DFT results

When a (11$\bar{2}$0)-oriented surface of rhombohedral Ag$_{3}$Cu$_{2}$Al$_{3}$ [R3m] (5.7 Å thin film) is calculated with HSE06 hybrid DFT, the DOS within ~0.2 eV of E$_{F}$ is 0.270 states/eV per atom.
When a (11$\bar{2}$0)-oriented surface of trigonal Pt$_{2}$Pd$_{7}$ [P$\bar{3}$1m] (7.1 Å thin film) is calculated with HISS, the DOS within ~0.2 eV of E$_{F}$ is 0.838 states/eV per atom.
We ran HSE06 hybrid DFT on a (110)-oriented surface of tetragonal Nb$_{5}$Mn$_{4}$Ru [P4/mmm] (8.6 Å thin film) (remark: doubtful: the cells may be in different spin or electronic states, so their differences needn't come from the stated change) and found that its DOS within ~0.2 eV of E$_{F}$ is 0.408 states/eV per atom.
When tetragonal Hf$_{2}$PdCu$_{2}$ [P4/mbm] is calculated with DFT-LDA, the DOS within ~0.2 eV of E$_{F}$ is 0.775 states/eV per atom.
When FePdP [P4/nmm] is calculated with MGGAC, the DOS within ~0.2 eV of E$_{F}$ is 0.795 states/eV per atom.
When a (001)-oriented surface of monoclinic Ti$_{2}$NbPd$_{8}$ [C2/m] (6.0 Å thin film) is calculated with r2SCAN meta-GGA, the DOS within ~0.2 eV of E$_{F}$ is 0.629 states/eV per atom.
When an atomically thin sheet of rhombohedral HfTe$_{2}$ [R$\bar{3}$m] (number of layers: 1) is calculated with rev-vdW-DF2, the DOS within ~0.2 eV of E$_{F}$ is 0.299 states/eV per atom.
We ran r2SCAN+SOC on a (001)-oriented surface of monoclinic AlBiS$_{2}$ [P2/c] (11.8 Å thin film) and found that its DOS within ~0.2 eV of E$_{F}$ is 0.195 states/eV per atom.
We ran DFT (PBEsol) on a (001) thin film of ScGe (approximately 10 Å thick) and found that its DOS within ~0.2 eV of E$_{F}$ is 0.767 states/eV per atom.
We ran HSE12s on Sr2Ag2Ge [C2/c] and found that its DOS within ~0.2 eV of E$_{F}$ is 0.145 states/eV per atom.
We ran HSE06 hybrid DFT on a (110)-oriented surface of tetragonal TiRhCu [I4mm] (11.1 Å thin film) and found that its DOS within ~0.2 eV of E$_{F}$ is 0.411 states/eV per atom.
We ran HISS on the (11-20) surface of ZrCuSn [P-6m2] (4.4 Å film) and found that its DOS within ~0.2 eV of E$_{F}$ is 0.569 states/eV per atom.
When a (110)-oriented surface of tetragonal TaMoN [P4/nmm] (4.3 Å thin film) is calculated with HSE12s, the DOS within ~0.2 eV of E$_{F}$ is 0.371 states/eV per atom.
When a (11$\bar{2}$0)-oriented surface of rhombohedral MgYPd$_{4}$Sn$_{2}$ [R$\bar{3}$m] (4.6 Å thin film) is calculated with r2SCAN meta-GGA (remark: doubtful), the DOS within ~0.2 eV of E$_{F}$ is 0.568 states/eV per atom.
We ran DFT-LDA on a (001)-oriented surface of orthorhombic Ir$_{6}$CoGa$_{5}$ [Immm] (19.1 Å thin film) and found that its DOS within ~0.2 eV of E$_{F}$ is 0.746 states/eV per atom, its spin polarization around the Fermi energy is -37.43 % and its largest atomic spin magnetic moment is 1.631 Bohr magnetons.
When the (110) surface of La3Ni3Ge2 [Cmcm] (7.8 Å film) is calculated with DFT (PBEsol), the DOS within ~0.2 eV of E$_{F}$ is 0.744 states/eV per atom.
We ran DFT (PBEsol) on a (11$\bar{2}$0)-oriented surface of hexagonal CePdP [P6$_{3}$/mmc] (8.3 Å thin film) and found that its DOS within ~0.2 eV of E$_{F}$ is 2.731 states/eV per atom, its spin polarization around the Fermi energy is 81.61 % and its largest atomic spin magnetic moment is 0.863 Bohr magnetons.
When the (001) surface of TiAl [I41/amd] (6.6 Å film) is calculated with MS-B86bl, the DOS within ~0.2 eV of E$_{F}$ is 0.948 states/eV per atom.
We ran HISS on B1 CeSb and found that its DOS within ~0.2 eV of E$_{F}$ is 0.081 states/eV per atom, its spin polarization around the Fermi energy is 4.91 % and its largest atomic spin magnetic moment is 0.993 Bohr magnetons. In experiments on it, the ordered moment is 2.06 μB (for Ce).
When Y2PdSe [R-3m] is calculated with TM, the DOS within ~0.2 eV of E$_{F}$ is 0.694 states/eV per atom and the mean magnitude of the group velocity on the Fermi surface is 3.487 10⁵ m/s.
When monoclinic Au$_{6}$Ag$_{2}$In [C2/m] is calculated with HSE12s (remark: doubtful), the DOS within ~0.2 eV of E$_{F}$ is 0.199 states/eV per atom.
We ran r2SCAN meta-GGA on a (010)-oriented surface of monoclinic Ba$_{2}$Ir$_{2}$BGe$_{2}$ [C2/m] (8.6 Å thin film) and found that its DOS within ~0.2 eV of E$_{F}$ is 0.450 states/eV per atom.
We ran DFT (PBEsol) on a (010)-oriented surface of orthorhombic Pd$_{6}$Ag$_{5}$Bi [Cmmm] (12.5 Å thin film) and found that its DOS within ~0.2 eV of E$_{F}$ is 0.282 states/eV per atom.
When a (010)-oriented surface of monoclinic Zr$_{3}$Ti$_{2}$TaN$_{6}$ [C2/m] (9.4 Å thin film) is calculated with r2SCAN+SOC, the DOS within ~0.2 eV of E$_{F}$ is 0.411 states/eV per atom.